Simulation summary

## CrCo2Zn2 in I4/mmm, neutral Cr vacancy, 25-atom cell, from the pure elements
r²SCAN results
defect formation energy: 2.2 eV

## MnFe2Ni3(010) in Amm2, no. 38, 5.2 Å slab
HISS results
vacuum work function: 4.1 eV

## Sn2Ge3SeTe4 in Imm2, no. 44
optPBE-vdW results
remark: doubtful: it includes the strain energy of another functional's geometry
E_f: -0.2 eV/atom

## ZrTiSi in I4/mmm, (001) surface, 7.3 Å film
PBEsol+DMFT results
largest paramagnetic-state d-shell local moment at long times: 0.286 μB
largest instantaneous d-electron local moment: 1.643 μB
quasiparticle mass renormalisation: 1.174

## RuCoAl2 in Pmm2, neutral Ru vacancy (next to 8 Al), 24-atom cell
r²SCAN results
mean outward NN displacement Δr around the defect: -0.028 Å
max. displacement of host atoms: 0.052 Å

## Fe3PtNi2, (110) film, roughly 7 angstroms thick, using the ordered phase's crystallographic axes
HISS results
magnetization M: 2.0 μ_B/atom

## Ag5In3 in P3m1, neutral Ag vacancy (site 2 of 5), 32-atom cell, Ag-rich
WC results
remark: doubtful: it includes the strain energy of another functional's geometry
defect formation energy: 0.9 eV

## ZrTiAs2(11-20) in P6_3mc, no. 186, 7.4 Å slab
HSE06 results
vacuum work function: 4.2 eV

## LaTa2Fe3(110) in P4/mmm, no. 123, 4.3 Å slab
PBEsol results
magnetization M: 0.4 μ_B/atom

## InAlP2 in P-4m2, no. 115, point defect Pb(In), dopant: Pb, 25%
rSCAN results
theoretical occupied-unoccupied gap: 0.000 eV

## Sc2ZrNiCu2Ga3 in Amm2
r²SCAN results
volume: 16 Å³ per atom

## Zn5HgTe6 in P31m, no. 157
MACE-MPA-0+D3(BJ) (machine-learned potential) results
volume: 30 Å³ per atom

## AgSbS2(100) in Pnma, no. 62, 12.3 Å slab
r²SCAN results
theoretical minimum direct band gap: 0.844 eV
measured: bulk AgSbS2 (miargyrite, monoclinic, Cc): band gap = 1.72 eV (powder, diffuse reflectance spectroscopy)

## HfTe in I4_1md, no. 109
r²SCAN results
a: 3.783 Å
lattice constant c: 13.08 Å
calculated density: 10.86 g/cc
average nearest-neighbor distance: 2.887 Å
Te–neighbour distance averaged over the 6 closest atoms: 2.888 Å

## Ti8Ta in I4/mmm, no. 139
vdW-DF-C09 results
density of states within about 0.2 eV of the Fermi energy: 1.646 states/eV per atom

## TaVSi in Pnma, no. 62
r²SCAN results
density of states within about 0.4 eV of the Fermi energy: 0.402 states/eV per atom

## Ba2In5Al3 in P-4m2, no. 115
LDA results
density of states within about 0.4 eV of the Fermi energy: 0.306 states/eV per atom

## La3AlO in Pm-3m, no. 221, point defect S(O), site fraction 1/8
OFR2 results
remark: doubtful: it includes the strain energy of another functional's geometry
substitutional energy: 3.3 eV

## Ta3WTi2C6 in P-1, no. 2, point defect V(Ta)^{0} (site 2 of 2), simulation box of 24 atoms
MS1 results
density of states within about 0.4 eV of the Fermi energy: 0.260 states/eV per atom

## Rb2KTeH in P4/mmm, no. 123, point defect Bi(Te), site fraction 1/8
HSE06 results
theoretical largest energy gap near the Fermi level: 1.541 eV
theoretical occupied-unoccupied gap: 0.983 eV
net spin magnetisation per cell: 1 μB

## ZrRh5Al4 in P4/mmm, no. 123
PBEsol results
E_f: -1.0 eV/atom

## LaCuZnGa2 in I-4m2, no. 119
r²SCAN results
a: 4.287 Å
lattice constant c: 10.30 Å
calculated density: 7.146 g/cc
average nearest-neighbor distance: 2.666 Å
shortest interatomic distance: 2.511 Å

## FeCoB in Ima2
PBEsol results
density of states within about 0.4 eV of the Fermi energy: 0.837 states/eV per atom
spin polarization near the Fermi level: -33.10 %
maximum atom-resolved spin moment: 1.943 μB
Fe2B–Co2B mixing energy (I4/mcm endmembers as reference): -9.948 meV atom⁻¹

## SnGeBi4Te8 in P2/m, sheet, 2 layers
rVV10 results
electron affinity χ: 4.6 eV

## Hf3ZrS8, point defect Se(S) (next to 2 Hf and 1 Zr) in a sheet, site fraction 1/24
mTASK results
electron affinity χ: 4.6 eV

## cotunnite-type MnF2 in Pnma, (010) surface, 10.5 Å film
HSE06 results
remark: not the ground state
electron affinity χ: 3.2 eV

## Ti4CuSi4 in C2/m, no. 12
MACE-MPA-0 (machine-learned potential) results
E_f: -0.7 eV/atom

## ScZr3Zn8 in P3m1, no. 156, point defect Hf(Zr) (next to 12 Zn and 4 Zr), site fraction 1/9
HSE06 results
remark: doubtful: it includes the strain energy of another functional's geometry
substitutional energy: 0.3 eV

## Sc6AlN7 in C2/m, no. 12, point defect V(Sc)^{0} (site 3 of 3), simulation box of 42 atoms
PBEsol results
theoretical largest energy gap near the Fermi level: 0.561 eV
theoretical occupied-unoccupied gap: 0.000 eV

## YScN2 in R3m, no. 160, point defect N(i)^{0}, simulation box of 48 atoms
PBEsol results
remark: doubtful: it relaxed to a cell whose proportions differ from the given one's by over 8%
net spin magnetisation per cell: 1 μB
maximum atom-resolved spin moment: 0.136 μB

## C15 TaV2 in Fd-3m, no. 227, point defect Mn(Ta), site fraction 1/8
PET-OMat-S (machine-learned potential) results
substitutional energy: 1.0 eV

## beta-FeSi2
optB88-vdW results
remark: doubtful: it includes the strain energy of another functional's geometry
E_f: -0.3 eV/atom
measured: formation enthalpy = -18.6 kcal/mol, or -0.269 eV/atom (298 K)